Computed values

| crystal | symmetry | case | theory | result | observed |
|---|---|---|---|---|---|
| K2Sr(O2)2 | Ibam | - | DFT (r2SCAN) | calculated density 3.26 g/cm^3; decomposition energy (negative if stable) 18 meV per atom; cohesive energy (E_coh) 3.70 eV atom⁻¹ | - |
| copper(II) hexafluorozirconate | I4/mmm | - | DFT (r2SCAN) | calculated density 3.42 g/cm^3; decomposition energy (negative if stable) 50 meV per atom; cohesive energy (E_coh) 5.02 eV atom⁻¹ | - |
| CuCoMnSe4 | Imma | - | DFT (r2SCAN) | magnetic moment per atom 0.4 μB/atom | - |
| Cu3 K1 Te2 | C2/m | - | hybrid DFT (HSE06) | calculated minimum direct energy gap 1.36 eV | - |
| Dy1 O2 Rb1 | R3̄m | - | DFT (PBE) | cell volume per atom 18 Å3/atom | volume 16.96 Å³/atom (diffraction) |
| vanadium ferrite | Imma | transition: Curie | r²SCAN+U fit to orders | MFA Curie temperature from a fit to different magnetic orderings 520 K | - |
| cesium uranate | I4/mmm | - | DFT (r2SCAN) | cell volume per atom 21 Å3/atom | - |
| Ge1 Ir1 Lu1 Zn1 | F4̄3m | - | DFT (r2SCAN) | E_f -0.4 eV atom⁻¹ | - |
| half-Heusler ZrPtSn | - | - | derived from r²SCAN and from the RPA on formation and cohesion (on PBE's orbitals) | formation-energy correction from the random phase approximation 0.03 eV atom⁻¹ | - |
| Cu1 Pb1 Se3 Y1 | Cmcm | - | hybrid DFT (HSE06) | calculated minimum direct energy gap 2.16 eV | - |
| Nb4 Ta1 Ti3 | Im3̄m | - | DFT (PBE) | calculated band gap Eg 0.0 eV | - |
| Cs1 Cu1 F4 | P6̄2m | - | DFT (r2SCAN) | magnetic moment per atom 0.0 μB/atom | - |